Calculations on Au2CuSn (R3m) (-0.5% biaxial strain in the (10-10) plane) with hybrid DFT (HSE06) yield a calculated band gap of 0.00 eV. Calculations on Mg₂TiGa (P4/mmm) with rSCAN yield a calculated band gap of 0.00 eV. Calculations on ordered Sr₀.₂Ca₀.₈O (C2/m) with HISS yield a calculated band gap of 6.01 eV. Calculations on YTiAl₄ (F4̄3m) (constrained to the YScAl₄ lattice) with DFT (r2SCAN) yield a calculated band gap of 0.00 eV. Calculations on LiBeAs (P4/nmm) ((100) plane strained biaxially by +3%) with DFT-PBEsol yield a calculated band gap of 0.75 eV. With hybrid DFT (HSE06), we obtain for Na₃BiS₄ (I4̄3m) (constrained to the Na₃SbS₄ lattice) a calculated band gap of 1.97 eV. Calculations on LiAuH₂ (R3̄m) (-2% [112̄0] uniaxial strain) with DFT-PBEsol yield a calculated band gap of 0.00 eV. With hybrid DFT (HSE06), we obtain for AgSeO₃ (P2₁/m) ((001) plane strained biaxially by +1.5%) a calculated band gap of 2.31 eV. Calculations on AgSb₃S₆ (P1̄) (constrained to the AgBi₃S₆ lattice) with HISS yield a calculated band gap of 0.00 eV. Calculations on Mg₅Ag (R32) (constrained to the Mg₅In lattice) with HISS yield a calculated band gap of 0.00 eV. With DFT-PBEsol, we obtain for YScPt₄Zn₆ (Immm) a calculated band gap of 0.00 eV. With rev-vdW-DF2, we obtain for HfAg₂ (P4/nmm) (at p = 7.5 GPa) a calculated band gap of 0.00 eV. Calculations on TiPdAl (P6̄2m) with HISS+SOC yield a calculated band gap of 0.00 eV. With B1WC, we obtain for Sn4Pb2SeTe5 (P3m1) a calculated band gap of 0.52 eV. With DD-RSH-CAM, we obtain for wurtzite ZnTe (P63mc) (+3% biaxial strain in the (11-20) plane) a calculated band gap of 2.05 eV. Experimentally, ZnTe (P63mc) has a band gap of 2.3 eV (nanostructure, micro-photoluminescence of single nanowires at room temperature). Calculations on NaTlS (P4/nmm) with hybrid DFT (HSE06) yield a calculated band gap of 1.88 eV.